## BeMg4S4Te [R3m, No. 160]
r²SCAN results
lowest zone-centre optic mode frequency (negative when imaginary): 32.12 cm-1

## RbMgRhH6 [F-43m, No. 216]
PBEsol results
average ε_∞: 4.537
long-wavelength refractive index n_∞ averaged over polarisation directions: 2.130
birefringence n_∥ − n_⊥ relative to the optic axis: 0.000

## MgTi2Zn [P4mm]
PBEsol results
K_0: 81 GPa

## LiTiPdTl [F-43m, No. 216]
HSE06 results
calculated band gap: 0.74 eV

## Sn2Ge2S3Se [Cm], -1% biaxial strain in the (001) plane
PET-OMat-S (machine-learned potential) results
lowest zone-centre optic mode frequency (negative when imaginary): 57.94 cm-1

## Zn2CdGe3As6 [C2]
vdW-DF-cx results
remark: doubtful: it includes the strain energy of another functional's geometry
E_form: -0.04 eV atom⁻¹

## SrRuO3 [I4/mcm], -0.5% biaxial strain in the (110) plane
PET-OMat-S (machine-learned potential) results
lowest zone-centre optic mode frequency (negative when imaginary): -83.07 cm-1

## Hg4SSeTe2 [Amm2, No. 38]
PET-OMat-S (machine-learned potential) results
V/N: 32.8 Å^3/atom

## Hf5Ga2C3 [R-3m, No. 166], pressurized to 12 GPa
r²SCAN results
volume change: -6.301 %

## Zr2N2O [I4/mmm, No. 139]
LDA (VWN) results
calculated band gap: 1.51 eV

## BaZrO3 [I4/mcm]
PBE0 results
calculated band gap: 5.46 eV
experiment: BaZrO3 (Pm-3m): band gap 5.1 eV (powder, UV-vis diffuse reflectance)

## indium phosphide [Cmc2_1, No. 36]
r²SCAN+D3(BJ) results
V/N: 25.4 Å^3/atom
experiment: InP (F-43m): volume 25.27 Å³/atom (diffraction)

## V2Ru3 [I4/mmm, No. 139]
PBEsol results
V/N: 13.3 Å^3/atom

## HfZr3In2 [P-3m1]
r²SCAN results
V/N: 22.2 Å^3/atom

## Zn4SSeTe2 [I-42m, No. 121]
PET-MAD-S 1.6 (machine-learned potential) results
VRH shear modulus G: 27.18 GPa
aggregate Young's modulus Y (VRH): 70.02 GPa
C11: 78.53 GPa
C12: 43.27 GPa
C13: 43.60 GPa
C33: 77.85 GPa

## GeSi8C [R3m, No. 160], same cell size and shape as SnSi8C
GFN1-xTB (tight binding) results
remark: doubtful: the gap is so narrow that the bands may be crossed or inverted
calculated min. direct gap: 0.018 eV